Computed values

SevenNet-0 (machine-learned potential) predicts that Ba4ScSbTa2O12 (space group P4/mmm) (under uniaxial strain of -1% in the [110] direction) has an average volume per atom of 14.9 Å³/atom.
r2SCAN+SOC gives Sn3As4 (space group P-43m) an average volume per atom of 28.1 Å³/atom.
DFT (PBE) gives PtPd2NiGe4 (space group Pm) (under uniaxial strain of -1.5% in the [100] direction) an average volume per atom of 15.9 Å³/atom.
DFT (PBEsol) gives Pb2Hg3Se5 (space group I-4m2) an average volume per atom of 32.5 Å³/atom.
PET-OMat-S (machine-learned potential) gives ordered In0.875Ga0.125As0.125Sb0.875 (space group R3m) (under uniaxial strain of -2.4% in the [0001] direction) an average volume per atom of 34.5 Å³/atom.
r2SCAN+rVV10 gives Pd3Bi2AlI2 (space group I-4m2) (at p = 4.5 GPa) an average volume per atom of 23.2 Å³/atom.
r2SCAN meta-GGA gives HfTiSe4 (space group Cmmm) (+3% uniaxial strain along [100]) an average volume per atom of 24.9 Å³/atom.
PET-OMat-S (machine-learned potential) gives InLiO (space group C2/m) (at 4 GPa) an average volume per atom of 15.7 Å³/atom.
PET-OMAD-S (machine-learned potential) gives Pb6SnS7 (space group R-3) (under uniaxial strain of -1% in the [11-20] direction) an average volume per atom of 25.3 Å³/atom.
PBE+U predicts that Li2CoTi3O8 (space group R-3m) has an average volume per atom of 10.8 Å³/atom.
GFN1-xTB (tight binding) gives ordered Zr0.25Ti0.75O2 (space group P-4m2) an average volume per atom of 11.0 Å³/atom.
rigid-ion Morse (force field) predicts that Sr2ZrSnO6 (space group I4/m) (under biaxial strain of +2.25% in the (001) plane) has an average volume per atom of 14.2 Å³/atom.
DFT (PBEsol) gives Mo3Sb2 (space group R-3m) an average volume per atom of 19.5 Å³/atom.
r2SCAN meta-GGA gives wurtzite ZnO (space group P63mc) an average volume per atom of 11.9 Å³/atom. In the lab, it shows a volume of 11.90 Å³/atom (293 K, diffraction).
DFT (PBEsol) gives WMo5N6 (space group C2/m) (under uniaxial strain of +1% in the [010] direction) an average volume per atom of 9.9 Å³/atom.
DFT (PBEsol) predicts that RuNiSi2 (space group P21) (-1.6% uniaxial strain along [001]) has an average volume per atom of 11.9 Å³/atom.